Simulation summary

Mg2SiGeO6 [R3], +1% (0001) biaxial strain by MACE-MPA-0+D3(BJ) (machine-learned potential) => V/N 9.5 Å³/atom
LaYFe2O6 [P4/mmm] by optB88-vdW => electronic DOS in a window of about ±0.2 eV centered on the Fermi energy 0.547 states/eV per atom, spin polarisation of the electronic states near the Fermi level -70.75 %, highest spin magnetic moment among all atomic sites 2.409 μ_B
MgHgAl4O8 [F-43m] by PBE+D4 => calculated minimum direct energy gap 2.498 eV
hcp silver [P63/mmc], +2.4% (10-10) biaxial strain by DFT-PBEsol => V/N 17.0 Å³/atom [expt.: unstrained Ag (P63/mmc): volume 17.81 Å³/atom (diffraction)]
DyEu4Tl2In [I4/mcm] by PBE+U => E_f -0.31 eV atom⁻¹
ordered Sn0.25Si0.75O2 [Cmmm], -1.2% strain applied along the [100] axis by HSE06@PBE => calculated minimum direct energy gap 5.450 eV
CuBiBr4 [R-3m] by PBE+D3(BJ) => CBM effective mass 0.47 mₑ
SnO2 [P3121] by GW (G₀W₀@PBE) => calculated electronic band gap 3.40 eV [expt.: SnO2 (tetragonal): band gap 3.6 eV (bulk value)]
CaAgPO4 [Cmcm] by DFT-PBEsol => length of lattice vector a 5.639 Å, lattice parameter b 9.132 Å, cell length c 6.899 Å, density 4.542 g/cm3, nearest-neighbor distance averaged over all atoms 1.765 Å
hexagonal gallium nitride, (0001)-plane biaxial strain: +1.5%, cell clamped out of plane by GW (G₀W₀@PBE) => calculated minimum direct energy gap 2.539 eV [expt.: unstrained GaN (hexagonal, P63mc): band gap 3.44 eV (298 K)]
ordered Ge0.5Si2.5N4 [I-4] by DFT-PBEsol => V/N 9.9 Å³/atom
InAlO3 [P63/mmc], (0001)-plane biaxial strain: +1.5%, cell clamped out of plane by HSE06@PBE => calculated minimum direct energy gap 4.095 eV